[GFN1-xTB (tight binding)] Al4PAs3 [R3m], +1% biaxial strain in the (0001) plane: average volume per atom = 21.9 Å³/atom
[DFT (PBEsol)] Cu-Au-Ga compound Cu₃Au₃Ga₂ [Fmmm, No. 69]: average volume per atom = 14.5 Å³/atom
[PET-OMAD-S (machine-learned potential)] Mg-Hf-Ir-Al compound MgHfIrAl [F-43m, No. 216]: average volume per atom = 16.3 Å³/atom
[LC-ωPBE+SOC] Sn₄SSe₃ [R-3m, No. 166], -2.4% [1-100] uniaxial strain (remark: doubtful: the cells may be in different spin or electronic states, so their differences needn't come from the stated change): average volume per atom = 26.1 Å³/atom
[PET-OMat-S (machine-learned potential)] SnSi₃Ge₄ [Pm, No. 6]: average volume per atom = 23.8 Å³/atom
[r²SCAN+rVV10] Ca₃SrGe₂O₈ [Pm, No. 6]: average volume per atom = 12.1 Å³/atom
[DFT (PBEsol)] Ga₂InAsSb₂ [P3m1, No. 156]: average volume per atom = 28.6 Å³/atom
[HISS+SOC] Lu-Zr compound LuZr₃ [P-6m2, No. 187]: average volume per atom = 25.1 Å³/atom
[HSE06 hybrid DFT] Al₄N₂PAs [I-4, No. 82]: average volume per atom = 15.0 Å³/atom
[GFN1-xTB (tight binding)] HfTi₅CN₅ [P3m1, No. 156]: average volume per atom = 9.5 Å³/atom
[DFT (PBEsol)] Ga₂Se₂Te [I4₁md, No. 109], +1% [001] uniaxial strain: average volume per atom = 28.4 Å³/atom; vs lab value: unstrained Ga2Se2Te (I41md): volume = 28.26 Å³/atom (diffraction)
[HISS+SOC] cesium silver oxide (CsAgO₂) [C2/c, No. 15]: average volume per atom = 24.4 Å³/atom